Simulation summary

YSc2InN4 in I-4m2, tetragonal, +1.5% equibiaxial strain in (001), other strain components zero by DFT (PBEsol) (remark: without LO-TO splitting) => ω_max(Γ) 510 cm⁻¹
cubic perovskite RbVF3 by PET-OMat-S (machine-learned potential) => volume 15.6 Å³/atom; vs measured: volume = 14.63 Å³/atom (diffraction)
Hf3CN2 in P6322, hexagonal, +1.6% biaxial strain parallel to (0001) by r2SCAN meta-GGA => lattice parameter a 5.569 angstrom, unit-cell parameter c 5.430 angstrom, crystallographic density Dx 13.11 g/cm³, average nearest-neighbor distance ⟨dNN⟩ 2.299 angstrom, d_min(C–first shell) 2.299 angstrom, longest C bond length in the first coordination shell 2.299 angstrom
SmPd2Ga2 in I4/mmm, +1% biaxial strain in the (110) plane by DFT-LDA => calculated electronic band gap 0.00 eV
Cu6AlBi in Pmm2, orthorhombic by PET-OMat-S (machine-learned potential) => shear modulus (VRH average) 28.33 GPa, Young's modulus E in the Hill approximation 77.37 GPa, Poisson's ratio νH in the Hill approximation 0.366, longitudinal wave velocity of the polycrystalline aggregate 3.874 km/s, isotropic aggregate VS 1.783 km/s, ΘD (elastic) 245.9 K
SnO in Pmn21 by SevenNet-0 (machine-learned potential) (remark: doubtful: it includes the strain energy of another functional's geometry) => enthalpy of formation -1.24 eV per atom; vs measured: SnO (P4/nmm): formation enthalpy = -285.8 kJ/mol (298 K, Barin thermochemical tables)
ZnSiO3 in Cm, monoclinic by rigid-ion Morse (force field) => minimum optical phonon frequency ω_min at the Γ point (imaginary modes negative) -153.4 cm⁻¹
Si2CO6 in C222, orthorhombic by PBE+D3(BJ) => calculated electronic band gap 5.94 eV
BSbO4 in P6422, hexagonal by PBEsol+D3 => volume 14.6 Å³/atom
AuHgPb8 in C222, orthorhombic, -1.5% biaxial strain parallel to (010) by vdW-DF-cx (remark: doubtful: it includes the strain energy of another functional's geometry) => total energy per atom referenced to zero strain -3.206 meV/atom
Y2Hf2O7 in C2/m, monoclinic by r2SCAN meta-GGA => volume 16.2 Å³/atom
D023 ZrAl3 by TPSS => mean density of states in a window of roughly ±0.2 eV centred on EF 0.268 states/eV per atom
TaMoO4 in P21/c by DFT (PBEsol) => magnetic moment per atom 0.47 μB per atom
Ba2AgSb in Fm-3m by DFT (PBE) => volume 36.4 Å³/atom
Rb2LiBiCl6 in P4/mmm, tetragonal by DFT (PBE) => electron effective mass m* 0.21 m_0
double perovskite Cs2CuBiCl6 in Fm-3m, at 8 GPa by DFT (PBEsol) => electron effective mass m* 0.38 m_0